DFT results

| Formula | Space group | System | Theory | Calculated band gap [eV] | experimental value |
|---|---|---|---|---|---|
| ZrSeHI | R3m, #160 | freestanding sheet, 1 layer | LDA (VWN) | 1.71 | - |
| TiV | P4/nmm | (001) surface, 12.9 Å film | HISS | 0.00 | - |
| AuGa intermetallic | P6_3/mmc, #194 | (11-20)-oriented surface, 5.8 Å film | DFT-PBEsol | 0.00 | bulk AuGa (B31, Pnma): band gap 0 eV (a metal, no gap) |
| CrAg8 intermetallic | I4/mmm, #139 | (001)-oriented surface, 6.1 Å film | DFT-HSE06 | 0.00 | - |
| Ti6GeSi2 | P-62m, #189 | - | DFT-HSE06 | 0.00 | - |
| Ir4Ag2Rh | Cmcm | - | DFT (LDA) | 0.00 | - |
| ordered Pt5Se0.5S3.5 | P1, #1 | - | DFT-HSE06 | 0.00 | - |
| CaIn2Ir4Sn4 intermetallic | I-42m, #121 | - | optB88-vdW | 0.00 | - |
| Y4AlCl5 (yttrium aluminum chloride) | C2/m, #12 | (010)-oriented surface, 7.5 Å film | DFT-HSE06 | 0.33 | - |
| Ti4TaAl5 intermetallic | P4/mmm, #123 | (110)-oriented surface, 5.9 Å film | DFT-r2SCAN | 0.00 | - |
| Y8InSe4 (yttrium indium selenide) | I4/m, #87 | (101)-oriented surface, 7.5 Å film | DFT-HSE06 | 0.00 | - |
| Zr3TaN2 (zirconium tantalum nitride) | Cmcm, #63 | (010)-oriented surface, 11.0 Å film | HISS | 0.00 | - |
| HfGe2 (hafnium germanide) | Cmcm, #63 | (100)-oriented surface, 7.6 Å film | DFT-r2SCAN | 0.00 | bulk HfGe2 (Cmcm): band gap 0 eV (a metal, no gap) |
| CoNbGe2 (cobalt niobium germanide) | P4/nmm, #129 | (100)-oriented surface, 3.7 Å film | DFT-r2SCAN | 0.00 | - |
| (010)-oriented CsHgBrI2 surface | P2_1/m, #11 | 10.1 Å film | v2-sregTM | 2.39 | - |
| Sc3RuPt2 intermetallic | - | slab model of the (10-10) surface, about 12 Å thick ({211} on the underlying cubic axes), with Cu for the outermost Pt | DFT-HSE06 | 0.00 | - |
| InGa3PAs3 | R3m | - | HSEsol+SOC | 0.62 | - |
| Sc2Si3 | Fdd2 | (100) surface, 6.7 Å film | DFT-r2SCAN | 0.00 | - |
| (110)-oriented Nb6CP2 surface | C2/m, #12 | 12.7 Å film | HSEsol | 0.00 | - |
| AgAlS2 | R-3m | (10-10) surface, 10.1 Å film | DFT-HSE06 | 0.16 | bulk AgAlS2 (I-42d): band gap 3.13 eV (single crystal, room-temperature gap) |
| Na2Pb2S3 (sodium lead sulfide) | C2/m, #12 | - | HSE12s | 1.88 | - |
| ZrIn2Ga intermetallic | I4/mmm, #139 | (100)-oriented surface, 4.1 Å film | DFT-HSE06 | 0.00 | - |
| BaNiGa2 intermetallic | Cmcm, #63 | (001)-oriented surface, 7.1 Å film | DFT-HSE06 | 0.00 | - |
| (11-20)-oriented δ-Pd2Al3 surface | P-3m1, #164 | 8.4 Å film | DFT-HSE06 | 0.00 | - |